Computed values

Formula; Symmetry; System; Method; Remark; Result; expt.
V5B2Si; Fmmm; Hf substituting for V (3-fold site), 1 in 20; optB88-vdW; doubtful: it includes the strain energy of another functional's geometry; substitution energy 0.87 eV; -
3R-InAgO2(11-20) surface; -; film 8.2 angstroms in thickness; optB88-vdW; -; theoretical band gap 0.52 eV; bulk InAgO2 (R-3m): optical gap 1.9 eV (optical onset)
Ta2SnCaO7; #74; -; DFT-LDA; -; hole mass (harmonic mean over directions) 0.902 m_e; -
anti-NiAs-type RhB; -; -; DFT (PBEsol); -; density of states within about 0.2 eV of the Fermi level 0.129 states/eV per atom; -
Ni6ScC2S2; #6; -; PET-OMat-S (machine-learned potential); -; bulk modulus 78 GPa; -
Li2SrGeS4; I-42m; -; r2SCAN meta-GGA; -; "elastic constant C44 26.69 GPa; Poisson's ratio (Hill average) 0.262; longitudinal speed of sound in a polycrystal 5.143 km/s; transverse speed of sound in a polycrystal 2.923 km/s; elastic Debye temperature 349.9 K"; -
Ga3AlCd2S8; #5; -; r2SCAN meta-GGA; -; electron effective mass 0.25 m_e; -
Ge3Si3N8; #146; neutral V_{N} center (next to 1 Ge and 2 Si), relative to the pure elements, supercell of 28 atoms; DFT (PBE); -; formation energy 3.86 eV; -
Ta2VC3; I4/mmm; -; DFT-LDA; -; density of states within about 0.4 eV of the Fermi level 0.419 states/eV per atom; -
corundum-type In2O3; R-3c; (0001) surface, 4.9 Å film; DFT (PBE); -; "mean distance to the nearest neighbour 2.045 Å; distance between the film's outermost nuclei 3.179 Å; shortest distance between two atoms 2.011 Å"; -
Zr3GeO8; I-42m; neutral O vacancy (3-fold site), 24-atom cell; DFT (PBE); -; "mean outward shift of the defect site's first shell of neighbours -0.026 Å; largest shift of a host atom 0.178 Å"; -
NiCoSi2(001) surface; #4; film 8.8 angstroms in thickness; DFT (PBE); doubtful: it includes the strain energy of another functional's geometry; surface energy 1.21 J/m2; -
In3AsSb2; Imm2; -; PBE+D3; -; volume 33.6 Å³/atom; -
Zn4S3Se; #156; -; r2SCAN meta-GGA; -; "lattice constant a 3.854 Å; lattice constant c 12.66 Å"; -
β-Ge3N4; P63/m; (0001) surface, 6.2 Å film; HSE06@PBE; -; ionization potential 7.06 eV; -
InGa5P3As3; Pm; -; DFT (PBEsol); -; formation energy -0.32 eV/atom; -
B1 CsCl; -; -; HSE06 hybrid DFT; -; theoretical smallest direct gap 6.295 eV; CsCl (Pm-3m): band gap 8.3 eV
RuMoWTa; #216; -; DFT (PBEsol); -; lattice constant a 6.269 Å; -
Ti2ZrSr3O9; #147; Nb_{Ti} center, 1 of 6 replaced; PW91; doubtful; "net spin moment of the cell 0.007 μB; largest spin moment on one atom 0.001 μB"; -
ZrHf3N4; #221; S_{N} center (next to 4 Hf and 2 Zr), 1 of 16 replaced; AM05; doubtful: it includes the strain energy of another functional's geometry; substitution energy 3.06 eV; -
Sb2Se3; #62; sheet, layer count 2; HSE06+D3(BJ); -; electron affinity 4.11 eV; Sb2Se3 (Pnma): electron affinity 4.15 eV
InBiS3(010) surface; #11; film 3.9 angstroms in thickness; PET-OMat-S (machine-learned potential); -; surface energy 0.17 J/m2; -
B1 ZnO(001) surface; -; film 8.5 angstroms in thickness; DFT (PBEsol); -; surface energy 0.76 J/m2; -
Pb5Se3Te2(100) surface; #12; film 12.9 angstroms in thickness; revPBE; doubtful: it includes the strain energy of another functional's geometry; surface energy 0.31 J/m2; -
Sc3AlN4; C2/m; (010) surface, 4.6 Å film; r2SCAN meta-GGA; -; ionization potential 3.67 eV; -
SnMn3(0001) surface; #194; film 6.4 angstroms in thickness; r2SCAN meta-GGA; -; magnetic moment 2.45 μB/atom; -
Al8Cu4Lu; #71; neutral V_{Al} center (14-fold site), 26-site supercell; DFT (PBE); -; "mean outward shift of the defect site's first shell of neighbours -0.027 Å; largest shift of a host atom 0.091 Å"; -
WSSe; #160; -; MACE-MPA-0+D3(BJ) (machine-learned potential); -; formation energy -0.76 eV/atom; -
GaTlPAs(11-20) surface; #160; film 4.1 angstroms in thickness; DFT (PBEsol); -; ionization potential 5.19 eV; -
ZrHfN2; #187; -; DFT (PBE); doubtful: it includes the strain energy of another functional's geometry; formation energy -1.87 eV/atom; -
CsCl-type FeTi(110) surface; -; film 4.1 angstroms in thickness; DFT (PBEsol); -; density of states within about 0.2 eV of the Fermi level 1.389 states/eV per atom; -
In2Ga4PSb3As2; Pm; -; SevenNet-l3i5 (machine-learned potential); -; formation energy -0.21 eV/atom; -